Calculated properties

## NbSn2PtTe8 (space group P2/m)
r2SCAN+D3(BJ) results
heat of formation: -0.25 eV/atom

## Sb3Ga2PAs4 (space group Imm2)
r2SCAN+SOC results
theoretical band gap Eg: 0.00 eV

## β-cristobalite SiO2 (space group I-42d)
non-SCC DFTB (tight binding) results
volume: 14.1 Å³/atom
lab value: SiO2 (P3221): volume 13.03 Å³/atom (diffraction)

## Mn2OsSi (space group F-43m)
PBEsol+DMFT results
remark: not the ground state
theoretical band gap Eg: 0.00 eV

## Cr10MnCu (space group C2/m)
r2SCAN meta-GGA results
remark: doubtful
total magnetic moment per atom: 0.33 Bohr magnetons per atom

## Ca2AlGaTa2O10 (space group C2)
r2SCAN+D3(BJ) results
remark: doubtful: it includes the strain energy of another functional's geometry
heat of formation: -3.15 eV/atom

## Cd2ZnO3 (space group Cc), at 5 GPa
r2SCAN meta-GGA results
longest Zn–neighbour distance in the first coordination sphere: 1.956 angstrom
ΔV/V0: -3.864 %

## Mg3Pt2Cu (space group Cmmm)
r2SCAN meta-GGA results
lowest zone-center optical phonon frequency (negative if imaginary): 77.52 cm^-1

## ordered Ba0.5Ca0.5Se (space group P63/mmc)
HSE06 hybrid DFT results
remark: without LO-TO splitting
highest phonon wavenumber at q = 0 (without LO–TO splitting): 243 cm^-1

## LuScCS (space group R3m)
r2SCAN+SOC results
volume: 16.3 Å³/atom

## In4HgSeTe2 (space group P2/m)
PET-MAD-S 1.6 (machine-learned potential) results
shear modulus (VRH average): 16.47 GPa
Hill Young's modulus EH: 43.12 GPa
Poisson's ratio (Voigt–Reuss–Hill average): 0.309
longitudinal sound velocity vl (polycrystalline): 2.853 km/s
aggregate shear-wave velocity VS: 1.501 km/s
ΘD (elastic): 164.1 K

## InGa4P5 (space group I-4m2)
r2SCAN meta-GGA results
lowest zone-center optical phonon frequency (negative if imaginary): 65.87 cm^-1

## corundum-type In2S3, shear strain of +4.5% between the [0001] and [1-100] directions
r2SCAN meta-GGA results
remark: without LO-TO splitting
highest phonon wavenumber at q = 0 (without LO–TO splitting): 353 cm^-1
lab value: unstrained In2S3 (beta, I41/amd): highest zone-centre phonon 368 cm⁻¹ (300 K, Raman)

## InGa4As2Sb3 (space group R3m), +1.5% uniaxial strain along [0001], other dimensions held
DFT (PBEsol) results
DOS within ~0.2 eV of EF: 0.029 states/eV per atom
strain energy: 2.071 meV atom⁻¹
stress along the uniaxial loading direction (positive for tension): 1.606 GPa

## Mg2ZnN2 (space group I4/mmm), ε_[100] = -1%, uniaxial
r2SCAN meta-GGA results
κl,avg (300 K): 18.27 W/m·K
in-plane (⊥ c) lattice thermal conductivity at 300 K: 17.05 W/m·K
lattice thermal conductivity κL along c at 300 K: 20.71 W/m·K
average κL at 300 K (isotopically pure): 19.60 W/m·K

## CS2 (space group R-3c)
B3PW91 results
theoretical band gap Eg: 4.24 eV